Simulation summary

1. CdZn3S4 (space group P-4m2, no. 115): HSE12+SOC volume per atom 21.1 Å³ per atom
2. LaMnSi2 (space group Cmcm, no. 63): SevenNet-0 (machine-learned potential) volume per atom 18.6 Å³ per atom [lab value: volume 18.86 Å³/atom (293 K, diffraction)]
3. AuPS2 (space group Cm, no. 8): r2SCAN+D3(BJ) volume per atom 21.6 Å³ per atom
4. Mo4Pt3Ir (space group Cmm2, no. 35): PET-OMat-S (machine-learned potential) volume per atom 15.2 Å³ per atom
5. In4AsSb3 (space group Amm2, no. 38): optB86b-vdW volume per atom 33.9 Å³ per atom
6. WMoPt2 (space group Pmm2, no. 25): DFT (PBEsol) volume per atom 15.0 Å³ per atom
7. Ba2ScO3 (space group Immm): r2SCAN meta-GGA volume per atom 18.5 Å³ per atom
8. Cd3Hg2Zn3S8 (space group P3m1, no. 156), -3% biaxial strain in the (0001) plane: Stillinger-Weber (force field) volume per atom 22.0 Å³ per atom